Computed values

AlNi (R$\bar{3}$m); DFT (PBEsol); volume 12.2 Å³/atom; vs measured: AlNi (Pm-3m): volume 11.96 Å³/atom (diffraction)
NbSi7C8 (Cm); r2SCAN meta-GGA; mean distance from the Nb site to its 4 nearest neighbours 2.060 Å
Ga$_{3}$V$_{3}$N$_{8}$ (P$\bar{6}$), under biaxial strain of -1% in the (0001) plane; DFT (PBEsol); lattice constant a 8.056 Å; lattice constant c 3.158 Å; density 4.434 g/cm³; mean distance to the nearest neighbour 1.784 Å; shortest distance from Ga to its first shell of neighbours 1.826 Å; longest distance from Ga to its first shell of neighbours 1.975 Å
NiPt (Pm-3m); DFT-LDA (remark: doubtful: it includes the strain energy of another functional's geometry); energy of formation 0.04 eV/atom; vs measured: NiPt (P4/mmm): formation enthalpy -19 kJ/mol (298 K, calorimetry)
BN (Fmm2), +1.5% biaxial strain in the (010) plane; rev-vdW-DF2; lowest optical phonon at the zone centre (negative if imaginary) 748.7 cm⁻¹
wurtzite magnesium telluride, under biaxial strain of -3% in the (0001) plane; DFT (PBE); volume 33.2 Å³/atom; vs measured: unstrained MgTe (P63mc): volume 32.42 Å³/atom (diffraction)
RbMnTe$_{2}$ (I$\bar{4}$m2), under biaxial strain of -1.5% in the (001) plane; DFT (PBEsol) (remark: doubtful); energy relative to the unstrained cell 0.689 meV/atom
PZT 50/50 (Pb$_{2}$ZrTiO$_{6}$) (P4mm); GW (G0W0@PBEsol); calculated smallest direct gap 3.611 eV
lanthanum lutetium oxide (LaLuO$_{3}$) (P3m1), (0001) in-plane biaxial strain of +1.5%, no out-of-plane cell relaxation; GW (G0W0@PBE) (remark: doubtful); calculated band gap 5.34 eV; vs measured: unstrained LaLuO3 (perovskite, Pnma): optical gap 5.6 eV
Mn$_{3}$Ru$_{3}$AsP$_{2}$ (P$\bar{6}$2m); PET-OMat-S (machine-learned potential); energy of formation -0.38 eV/atom
MgZnSSe (P3m1), under biaxial strain of +3% in the (0001) plane; HSE06@PBE; calculated smallest direct gap 2.475 eV
Cd$_{3}$Hg$_{2}$ZnTe$_{6}$ (P3m1); r2SCAN meta-GGA; hole mass (harmonic mean over directions) 0.129 m_e
NbSSe (P6$_{3}$mc), P = 1 GPa; r2SCAN+D3(BJ); volume 20.4 Å³/atom
GaAlPSb (Pmm2); DFT (PBE); volume 25.3 Å³/atom
CoAuSb$_{4}$ (C2/m); rev-vdW-DF2; volume 22.8 Å³/atom
wurtzite zinc oxide (P6$_{3}$mc), uniaxially strained by +2% along [0001]; DFT (PBE); volume 12.5 Å³/atom; vs measured: unstrained ZnO (P63mc): volume 11.80 Å³/atom (diffraction)
Pb$_{3}$HfNb$_{2}$O$_{9}$ (Cmmm), under biaxial strain of -0.5% in the (001) plane; r2SCAN meta-GGA; volume 13.5 Å³/atom
cubic CaTiO3 (Pm-3m); DFT (PBE); volume 11.7 Å³/atom; vs measured: CaTiO3 (Pnma): volume 11.17 Å³/atom (298 K, diffraction)
RuAgCuIn (Pmmm); SevenNet-0 (machine-learned potential); shear modulus (Hill average) 32.92 GPa; Young's modulus (Hill average) 91.01 GPa; Poisson's ratio (Hill average) 0.382; longitudinal speed of sound in a polycrystal 4.187 km/s; transverse speed of sound in a polycrystal 1.828 km/s; elastic Debye temperature 242.3 K
Zr$_{3}$Ge$_{3}$N$_{8}$ (R3), under biaxial strain of +1% in the (0001) plane; PET-MAD-S 1.6 (machine-learned potential); energy relative to the unstrained cell 1.954 meV/atom; mean in-plane stress, positive in tension 2.147 GPa
InCuO (Cmme); r2SCAN+D3(BJ) (remark: doubtful: it includes the strain energy of another functional's geometry); energy of formation -0.53 eV/atom
Ca$_{2}$Mg$_{4}$AsBi$_{3}$ (Cm), uniaxially strained by +1.2% along [001]; DFT (PBE); calculated band gap 0.40 eV
Sr$_{2}$HfMnO$_{6}$ (P4/mmm), uniaxially strained by +1.5% along [100]; DFT (PBEsol) (remark: not the ground state); volume 12.5 Å³/atom
iron (Fe) (Im$\bar{3}$m), under biaxial strain of +1.6% in the (001) plane; DFT (PBEsol); density of states within about 0.2 eV of the Fermi level 0.936 states/eV per atom; mean Fermi velocity 4.265 10⁵ m/s; spin polarisation near the Fermi level 42.18 %; largest spin moment on one atom 2.088 μB; vs measured: unstrained Fe (Im-3m): ordered moment 2.2 μB (for Fe, polarized neutron diffraction)